Simulation summary

Within PET-OMAD-S (machine-learned potential), buetschliite (K2CaC2O6) (-1.5% biaxial strain parallel to (0001), zero out-of-plane strain) is found to have a strain energy Es of 3.224 meV per atom and a mean in-plane stress (negative in compression) of -2.648 GPa.

Within MACE-MPA-0 (machine-learned potential), Mo7CrN8 (Pmm2, orthorhombic) (+2.4% biaxial strain parallel to (001)) is found to have an atomic volume of 10.0 Å³ per atom.

Within SevenNet-l3i5 (machine-learned potential), Pb2TiNbO6 (P4/mmm, tetragonal) is found to have an atomic volume of 13.2 Å³ per atom.

Within r2SCAN meta-GGA, ThCoSn4 (Cmcm, orthorhombic) is found to have a crystallographic density Dx of 9.058 g/cc, an avg. NN distance rNN of 2.768 angstrom, a lattice parameter a of 4.310 angstrom, a lattice parameter b of 19.92 angstrom, a unit-cell edge length c of 6.542 angstrom and a mean first-shell distance ⟨R⟩ for the Sn site of 3.096 angstrom.

cuprite Cu2O (uniaxial [001] strain of -1.5%) was studied in r2SCAN meta-GGA, where its calculated direct gap Eg,dir equals 0.638 eV. Measurements on unstrained Cu2O (cuprite, Pn-3m) find a band gap of 2.17 eV (single crystal, 1.2 K, optical absorption).

naquite (FeSi) (-1% biaxial strain parallel to (111)) was studied in r2SCAN+rVV10, where its calculated direct gap Eg,dir equals 0.321 eV. In the lab, unstrained FeSi (P213) shows a smallest direct gap of 0.08 eV (single crystal, 4.2 K, infrared reflectivity and THz spectroscopy).

Within MACE-MPA-0 (machine-learned potential), ordered InAs0.6Sb0.4 (I-4m2, tetragonal) is found to have a lowest ω_opt(Γ) (< 0 if imaginary) of 37.07 cm⁻¹.

Within PET-OMat-S+D3(BJ) (machine-learned potential), InSbSe2Te (R3m, rhombohedral) (at the lattice parameters of BiSbSe2Te) (remark: without LO-TO splitting) is found to have a highest phonon wavenumber at q = 0 (without LO–TO splitting) of 180 cm⁻¹.

Within optB88-vdW, SrPbNb2O6 (P4/mmm, tetragonal) (+3% biaxial strain parallel to (001)) is found to have a DOS near EF (about ±0.2 eV) of 0.336 states/eV per atom, a strain energy Es of 25.48 meV per atom and a mean in-plane stress (negative in compression) of 9.462 GPa.

nevskite (BiSe) was studied in PBE+D3(BJ), where its atomic volume equals 29.0 Å³ per atom. In experiments on BiSe (Fm-3m), the volume is 26.87 Å³/atom (diffraction).

PbCaTiZrO6 (F-43m, cubic) was studied in GGA-PBE, where its atomic volume equals 13.2 Å³ per atom.

Sr3Ru2SnO9 (Cmmm, orthorhombic) was studied in MACE-MPA-0 (machine-learned potential), where its atomic volume equals 13.1 Å³ per atom.

Within GGA-PBE, ζ′-Ag2Ga (+1% biaxial strain parallel to (0001)) is found to have an atomic volume of 17.5 Å³ per atom.

ScNbSn4 (F222) (+1% biaxial strain in the (010) plane) was studied in GGA-PBEsol, where its lattice parameter a equals 5.590 angstrom, its lattice parameter b equals 9.371 angstrom, its unit-cell edge length c equals 9.869 angstrom, its crystallographic density Dx equals 7.873 g/cc, its avg. NN distance rNN equals 2.932 angstrom and its min. Sc–1NN distance equals 2.928 angstrom.

Ag2Ga2SSe3 (P3m1, trigonal) was studied in PBE+D3(BJ), where its atomic volume equals 22.2 Å³ per atom.

SnGeSb4S8 (P1, triclinic) was studied in GGA-PBE, where its E_f equals -0.23 eV per atom.

Li2MnFeO4 (P2, monoclinic) (-1.5% biaxial strain parallel to (001), zero out-of-plane strain) was studied in GGA-PBE, where its maximum site-projected spin moment equals 3.484 Bohr magnetons, its strain energy Es equals 3.920 meV per atom and its mean in-plane stress (negative in compression) equals -4.721 GPa.

Within HSE06 hybrid DFT, In3GaSe3S (P3m1) (+6.75% shear strain between [1-100] and [0001]) is found to have a calculated direct gap Eg,dir of 1.302 eV.

TiPt2Se6 (P-3m1, trigonal) (uniaxial [1-100] strain of +2.4%) was studied in PBE+D3(BJ), where its DOS near EF (about ±0.2 eV) equals 0.289 states/eV per atom, its strain energy Es equals 4.236 meV per atom and its uniaxial normal stress (compression negative) equals 2.765 GPa.

MnRu2Co (P3m1, trigonal) was studied in GGA-PBEsol, where its E_f equals 0.08 eV per atom.

Within GGA-PBEsol, Ba2PbTiO6 (Fm-3m, cubic) is found to have a longitudinal sound speed in the polycrystalline material of 5.955 km s⁻¹, a transverse acoustic velocity vT in polycrystalline form of 3.418 km s⁻¹ and a ΘD (elastic) of 468.2 K.

Within PET-OMat-S (machine-learned potential), ordered TiSi0.5Ge0.5 (Pmmm, orthorhombic) (sheared by +3.38% between the [001] and [010] axes) is found to have a strain energy Es of -0.149 meV per atom and a shearing stress of -0.140 GPa.

Within r2SCAN meta-GGA, Ba2YCu3O8 (P4/mmm, tetragonal) (-1% biaxial strain parallel to (001)) is found to have a strain perpendicular to the (001) plane of 0.747 %.

Mg4ZrSiO8 (C2/m, monoclinic) was studied in GGA-PBE (remark: doubtful), where its mh* (harmonic average over directions) equals 3.577 m0.